Computed values

Compound	Space group	Case	Theory	Remark	Result	observed
V8IrZr3Ca4O32	C2	-	r2SCAN	-	formation energy -2.8 eV/atom	-
Pt4Ta	I4/m	-	r2SCAN	-	density 20.51 g/cm³; energy above competing phases 58 meV/atom; cohesive energy 6.70 eV/atom; states at Fermi level 0.98 per eV per atom	-
InCd2CuS4	Pmn2_1	-	r2SCAN	-	electronic permittivity by r2SCAN 6.94	-
CoNa4O3(31-4) slab	Cc	-	r2SCAN+rVV10	may be polar	surface energy 0.7 J/m2	-
freieslebenite PbAgSbS3	-	-	r2SCAN	-	density 5.96 g/cm³; energy above competing phases 6 meV/atom; cohesive energy 3.24 eV/atom	density 6.3 g/cm³ (freieslebenite)
AgZnGaTe3	I-42d	neutral Ag vacancy	r2SCAN+rVV10	-	change of the net moment by a vacancy 0.00 μB	-
Si2Se	Pmmn	-	optB86b-vdW	-	volume 22 Å³/atom	-
half-Heusler ScPdBi	F-43m	(100) surface	r2SCAN+rVV10	-	work function 3.7 eV	-
ScO	Fm-3m	-	r2SCAN	-	density 4.61 g/cm³; energy above competing phases 98 meV/atom; cohesive energy 6.55 eV/atom; states at Fermi level 0.45 per eV per atom	-
HgCu2SiTe2Se2	C2	-	r2SCAN	-	volume 25 Å³/atom	-
SnPr3(211) slab	Pm-3m	-	r2SCAN	-	work function 3.0 eV	-
MoNb3(210) slab	Fm-3m	-	r2SCAN	-	surface energy 2.7 J/m2	-
HgP2	P4_32_12	-	r2SCAN	-	volume 23 Å³/atom	-
orthorhombic lanthanum titanium trioxide	-	-	r2SCAN	-	volume 12 Å³/atom	volume 12.52 Å³/atom (diffraction)
VInO2	C2/m	-	r2SCAN+U	-	density 6.32 g/cm³; energy above competing phases 47 meV/atom; states at Fermi level 0.05 per eV per atom	-
CaMg3Si4O12	C2	neutral Si vacancy	r2SCAN	-	change of the net moment by a vacancy 0.00 μB	-